crystal, space group, case, theory, mean atomic volume [A^3/atom], measured
Be3ZnSeTe3, "Pm, monoclinic", -1% biaxial strain in the (100) plane, GFN1-xTB (tight binding), 21.8, -
Ti3Ga, Pm-3n, -, HISS, 16.2, Ti3Ga (P63/mmc): volume 16.54 Å³/atom (diffraction)
Sr2OBr2, "Ibam, orthorhombic", -, DFT-r2SCAN, 27.5, -
ordered Hg0.25Mg0.75Te, "Amm2, orthorhombic", -2% uniaxial strain along [001], DFT-r2SCAN, 34.1, -
CsRbGeCl4, "I4mm, tetragonal", +1% uniaxial strain along [110], PET-MAD-S 1.6 (machine-learned potential), 33.1, -
ordered LaZnGe0.5Sn0.5, "Amm2, orthorhombic", -, MACE-MPA-0 (machine-learned potential), 25.0, -
Ta5Ru, "C2/m, monoclinic", +3% uniaxial strain along [010], BEEF-vdW, 17.6, -
MgSc3Ir2, "P4/mmm, tetragonal", -, DFT-PBEsol, 19.0, -
Mo2Zn, "P-3m1, trigonal", -, vdW-DF2, 16.5, -
Cs2Na2CdP2, R-3m, -, SCAN+rVV10, 35.2, -
AsGa3N4, R3m, -, DFT-HSE06, 12.4, -
Ti5Mo3, "Pmm2, orthorhombic", -, PET-OMat-S (machine-learned potential), 16.5, -
CdGaSbTe, "R3m, rhombohedral", +1.5% biaxial strain in the (0001) plane, DFT-r2SCAN, 32.5, -
MoNi3, "Pm-3n, cubic", -, DFT-HSE06, 11.6, MoNi3 (Pmmn): volume 11.90 Å³/atom (diffraction)
ordered YAgSe1.5S0.5, "Cm, monoclinic", -, DFT-r2SCAN, 25.4, -
ordered In0.5Al0.5Cl3, "C2, monoclinic", +0.5% biaxial strain in the (001) plane, vdW-DF-cx, 25.0, -
ZrReSn2S8, "C2/m, monoclinic", -, DFT-r2SCAN, 23.2, -
HfAuAl, "F-43m, cubic", -, DFT-PBEsol, 20.1, -
KCuS, "Pnma, orthorhombic", -, r2SCAN+SOC, 29.4, -
ordered In0.25Ga0.75As0.5Sb0.5, "R3m, rhombohedral", +1.5% biaxial strain in the (11-20) plane, r2SCAN0+SOC, 27.4, -
Be4S3O, "P-43m, cubic", -, r2SCAN+rVV10, 12.2, -
Rb4SSe, P4/mmm, -, DFT-PBEsol, 39.7, -
La2ZnCu, "Amm2, orthorhombic", -, SG4, 24.4, -
cubic antiperovskite Sr3SiO, Pm-3m, -, HISS+SOC, 25.3, Sr3SiO (Pnma): volume 25.54 Å³/atom (diffraction)
SrGa4O7, C2/c, -0.8% uniaxial strain along [001], DFT-PBEsol, 14.2, unstrained SrGa4O7 (C2/c): volume 14.11 Å³/atom (diffraction)
Mo3As, Pm-3n, -, DFT (LDA), 14.6, -
Ta4Cu3AgAl4, "P2/m, monoclinic", -, HSEsol, 14.6, -
SrAl2O4, P21, -, r2SCAN+D3(BJ), 13.5, volume 13.71 Å³/atom (diffraction)
ordered HgSe0.5Te0.5, "R3m, rhombohedral", +3% biaxial strain in the (11-20) plane, HISS, 32.8, -
ScHf3N2S2, "P3m1, trigonal", -, rev-vdW-DF2, 14.1, -
CsKPdICl3, "Pm, monoclinic", -, SevenNet-l3i5 (machine-learned potential), 37.8, -
vacancy-ordered double perovskite Cs2TeBr6, Fm-3m, -, DFT-r2SCAN, 37.6, volume 35.71 Å³/atom (diffraction)